CsCl-type ruthenium monosilicide(110) surface, 12.5 Å slab
functional: PET-OMAD-S (machine-learned potential)
specific surface energy: 1.77 J/m2

Li2Au5 in C2/m, (100) surface, 9.4 Å film
functional: DFT (PBEsol)
DOS within ~0.2 eV of EF: 0.263 states/eV per atom

AlSb in F-43m, (110) surface, 6.6 Å film
functional: r2SCAN meta-GGA
conduction band minimum below the vacuum level: 4.91 eV
experimental value: electron affinity = 3.65 eV (single crystal, (110) face, photoelectric threshold minus gap)

NiAgAl₂ in C2/m, monoclinic
functional: PET-OMat-S (machine-learned potential)
mean atomic volume: 14.6 Å³ per atom

Ag₂ReTcO₈ in I4̄, tetragonal, neutral point defect V_Ag (site 1 of 2), 24 atoms/cell
functional: RPBE
net spin magnetization integrated over the cell: 0.999 μ_B
maximum site-projected spin moment: 0.208 μ_B

CsICl2 in R-3m
functional: DFT-LDA
lattice constant a: 6.001 Å
c lattice constant: 12.01 Å
density ρ: 4.397 g/cm³
average distance from each atom to its closest neighbor: 2.767 Å
shortest interatomic distance: 2.531 Å
experimental value: a = 6.326, c = 12.212 Å (diffraction), density = 3.86 g/cm³

SnPtS₄ in P3m1, trigonal, neutral point defect S_Pt, pure-element reservoirs, 24-atom supercell
functional: rev-vdW-DF2
defect formation energy: 2.36 eV

NiAl3 in R-3m, (11-20) surface, 4.3 Å film
functional: MACE-MPA-0 (machine-learned potential)
specific surface energy: 1.22 J/m2

Mg2GeSiN4 in Pc
functional: DFT (PBEsol)
me*: 0.30 m_0

MgCd₂S₃ in Pmn2₁, orthorhombic
functional: r2SCAN meta-GGA
lattice constant a: 4.105 Å
b-axis lattice constant: 12.33 Å
c lattice constant: 5.797 Å

Hf₄Zr₄C₃N₅ in P1, triclinic, neutral point defect V_Hf (site 4 of 4), 32 atoms/cell
functional: DFT (PBE)
DOS within ~0.4 eV of EF: 0.213 states/eV per atom

WC-type NbN in P-6m2, neutral N interstitial, 36-atom cell, Nb-rich
functional: DFT-LDA
defect formation energy: 7.03 eV

Fe₄Ni₃ in C2/m, monoclinic
functional: EAM (force field)
minimum optical phonon frequency ω_min at the Γ point (imaginary modes negative): 96.35 cm-1

Ga₂AlInO₆ in R3, rhombohedral
functional: AM05
me*: 0.26 m_0

Ba₂Sr₃CdO₆ in Pmm2, orthorhombic
functional: PBE+D3
remark: doubtful
mh* (harmonic average over directions): 0.901 m_0

Hg₃AsSe₃SI in P6₃mc, hexagonal
functional: r2SCAN+D3(BJ)
me*: 0.24 m_0

Bi₂Sb₂SeTe₅ in Cm, monoclinic, atomically thin sheet, 1L nanosheet
functional: r2SCAN+rVV10+SOC
remark: doubtful: it includes the strain energy of another functional's geometry
ΔHf: -0.12 eV per atom

alpha-Ti in P63/mmc, under +2.4% of biaxial strain in the (0001) plane
functional: DFT (PBE)
DOS within ~0.4 eV of EF: 1.285 states/eV per atom

In₆SbAs₂P₃ in P31m, trigonal
functional: DFT (PBEsol)
remark: doubtful: it includes the strain energy of another functional's geometry
ΔHf: -0.15 eV per atom

MoNi3 in Pmmn, (100) surface, 4.2 Å film
functional: r2SCAN meta-GGA
DOS within ~0.2 eV of EF: 0.826 states/eV per atom

ZrVS4 in P-6m2, P substituting for S (next to 3 Zr), under +1% of biaxial strain in the (0001) plane, 1 in 16
functional: MACE-MPA-0 (machine-learned potential)
remark: doubtful: it includes the strain energy of another functional's geometry
energy of substitution: 2.11 eV

TiTa(100) surface in Cmmm, orthorhombic, 4.9 Å slab
functional: DFT (PBEsol)
vacuum work function: 3.69 eV

4H-cadmium diiodide, atomically thin sheet, 1L nanosheet
functional: PBE+D3(BJ)
mh* (harmonic average over directions): 0.747 m_0

Hg₅S₃Se₂(112̄0) surface in R3m, rhombohedral, 8.5 Å slab
functional: DFT (PBEsol)
average distance from each atom to its closest neighbor: 2.501 Å
film thickness measured between the outermost atomic centers: 7.042 Å
shortest interatomic distance: 2.444 Å

tetragonal BiOCl in P4/nmm, sheet, 3 layers
functional: HSE06@PBE
theoretical minimum direct band gap: 4.218 eV
experimental value: bulk BiOCl (P4/nmm): smallest direct gap = 3.5 eV (298 K, optical absorption)

hexagonal molybdenum(IV) telluride, atomically thin sheet, 1L nanosheet
functional: HSE03
theoretical VBM–CBM gap: 1.35 eV
experimental value: MoTe2 (P63/mmc): optical gap = 1.1 eV (nanostructure, 1 layer, absorption spectrum)

CdHg4S5 in Imm2, (100) surface, 8.3 Å film
functional: r2SCAN meta-GGA
ionization potential (IP): 5.88 eV

orthorhombic tridymite (silicon(IV) oxide) in C222₁, orthorhombic, (110) surface, 13.1 Å slab
functional: DFT (PBEsol)
theoretical minimum direct band gap: 1.628 eV
experimental value: bulk SiO2 (P42/mnm): optical gap = 8.75 eV (single crystal, 290 K, optical absorption threshold)

MgZnSnGeO₆ in R3, rhombohedral
functional: DFT-LDA
ΔHf: -2.06 eV per atom

AlNbN₂Br₂ in Pm, monoclinic, atomically thin sheet, 2 ML
functional: HSE06@PBE
theoretical VBM–CBM gap: 2.32 eV

Si₂GeSn(112̄0) surface in P3m1, trigonal, d_slab = 8.1 Å, hydrogen termination
functional: DFT (PBEsol)
E_surf with the bulk solid and H₂ molecules as reference states: 0.221 J/m2

Sc₃AlO₆ in R3, rhombohedral
functional: SevenNet-0+D3(BJ) (machine-learned potential)
ΔHf: -3.50 eV per atom